Simulation summary

When orthorhombic MoV2C (Cmcm) is calculated with r2SCAN, the average volume per atom is 11.3 Å³/atom.
We ran PBEsol on tetragonal Mn2CrSi (I4/mmm) (remark: doubtful) and found that its average volume per atom is 11.0 Å³/atom.
When rhombohedral In3Al2N2As3 (R3m) (+2.4% biaxial strain in the (0001) plane) is calculated with PBEsol, the average volume per atom is 21.2 Å³/atom.
When Mg6FeCoC8 (P-1) is calculated with r2SCAN, the average volume per atom is 11.6 Å³/atom.
When tetragonal Cd4SSe2Te (P4/mmm) (at 1.5 GPa) is calculated with r2SCAN, the average volume per atom is 23.3 Å³/atom.
We ran PBEsol on orthorhombic Fr3KBr4 (Cmmm) (-1.5% uniaxial strain along [010]) and found that its average volume per atom is 45.4 Å³/atom.
We ran LDA on Th3P4-type La3Te4 and found that its average volume per atom is 30.1 Å³/atom. In experiments on it, the volume is 31.88 Å³/atom (diffraction).
We ran r2SCAN on hexagonal CeZnIn (P6_3/mmc) (+2.25% biaxial strain in the (11-20) plane) (remark: doubtful: it relaxed to a cell whose proportions differ from the given one's by over 8%) and found that its average volume per atom is 24.8 Å³/atom.